PBE gives magnesium titanate (MgTiO3) in #12 a cell volume per atom of 11.8 Å³ per atom. When MgTiO3 (R-3) is measured, the volume is 10.26 Å³/atom (diffraction).
SevenNet-0 (machine-learned potential) predicts that WN in P63mc has a cell volume per atom of 11.9 Å³ per atom. As measured, WN (P-6m2) has a volume of 10.23 Å³/atom (diffraction).
HSE06@PBE predicts that Al3GaO8Zn2 in #8 (-1% uniaxial deformation along [001]) has a theoretical smallest valence-to-conduction band gap at the same k-point of 4.050 eV.
WC predicts that Li2BiNbO6 in R3 has a cell volume per atom of 11.1 Å³ per atom.
PBE predicts that Al2Mg2Sr in #8 has a ΔH_f of -0.10 eV/atom.
mBJ predicts that Cd3Mg4O7 in #44 (+1% [010] uniaxial strain, lateral dimensions fixed) has an electron band mass of 0.40 mₑ.
PBEsol gives gallium nitride (GaN) (+3% biaxial strain in (0001), no Poisson relaxation) (remark: without LO-TO splitting) an ω_max(Γ) of 639 cm^-1. In experiments on unstrained GaN (P63mc), the highest zone-centre phonon is 692 cm⁻¹ (300 K, inelastic x-ray scattering).
MACE-MPA-0 (machine-learned potential) predicts that MnSnNP in P3m1 (+1% uniaxial strain along [1-100]) has a cell volume per atom of 16.8 Å³ per atom.
r²SCAN predicts that HfN2Zr in #123 (+1% uniaxial deformation along [100]) has an average DOS within approximately ±0.2 eV of the Fermi level of 0.304 states/eV per atom, a Fermi velocity averaged over the Fermi surface of 10.26 10⁵ m/s, a strain energy per atom of 1.317 meV/atom and a uniaxial stress (tension positive) of 3.541 GPa.
LDA gives BLiSe2 in #156 a second-order elastic constant C11 of 78.94 GPa, a second-order elastic constant C12 of 72.33 GPa, a second-order elastic constant C13 of 20.80 GPa, a second-order elastic constant C33 of 104.1 GPa and a second-order elastic constant C44 of 8.53 GPa.
SevenNet-l3i5 (machine-learned potential) predicts that AgCs3S in #194 (remark: doubtful: it relaxed to a cell whose proportions differ from the given one's by over 8%) has a ΔH_f of -0.46 eV/atom.
r2SCAN+D3(BJ) predicts that orthorhombic BaI2 in Pnma has a density of 5.146 g cm⁻³, an average distance from each atom to its closest neighbor of 3.515 Å, a unit-cell edge length a of 8.907 Å, a b-axis lattice constant of 5.293 Å, a unit cell dimension c of 10.71 Å and a minimum distance from Ba to any other atom of 3.452 Å. Experimentally, it has a density of 5.15 g/cm³ (C23) and a = 8.922, b = 5.304, c = 10.695 Å (diffraction, on the paper's own axes).